- pyrochlore V2Lu2O7, pressure: 6 GPa: PBEsol density of states within about 0.4 eV of the Fermi level 0.474 states/eV per atom, spin polarisation near the Fermi level 97.43 %, largest spin moment on one atom 0.853 μB; vs experimental value: V2Lu2O7 (Fd-3m) at ambient pressure: ordered moment 0.95 μB (powder, for V, 5 K, SQUID saturation moment per V)
- Ga5N2PSbAs (space group Cm): HLE17 density of states within about 0.2 eV of the Fermi level 0.122 states/eV per atom
- Lu4Ca3O9 (space group R32): PBEsol hole mass (harmonic mean over directions) 1.023 m_e, shear modulus (Hill average) 56.42 GPa, Young's modulus (Hill average) 148.2 GPa, elastic constant C11 223.9 GPa, elastic constant C12 111.1 GPa
- Sr3BaC8 (space group C2): PBEsol energy of formation 0.09 eV/atom
- YKTe2 (space group P-3m1): PBEsol volume 34.6 Å³/atom
- Pt4Rh3Ru (space group P4/mmm), at the lattice parameters of RuRh3Al4: r2SCAN calculated band gap 0.00 eV
- InAu2 (space group Fd-3m): MACE-MPA-0 (machine-learned potential) volume 21.0 Å³/atom
- Mo3S2Se4 (space group P-3m1): rev-vdW-DF2 volume 19.4 Å³/atom
- AuRbCs2C4N4 (space group Cc): AM05 (remark: doubtful: it includes the strain energy of another functional's geometry) energy of mixing from Cs3AuC4N4 and Rb3AuC4N4 in the R3c structure 0.762 meV/atom
- BaVSbO6 (space group P312): r2SCAN mean electron mass 1.09 m_e
- Al4InSbAs4 (space group R3m), under biaxial strain of -1% in the (11-20) plane: r2SCAN volume 24.9 Å³/atom
- ZnNaKTe2 (space group I-4m2): vdW-DF3-opt1 lowest optical phonon at the zone centre (negative if imaginary) 53.33 cm⁻¹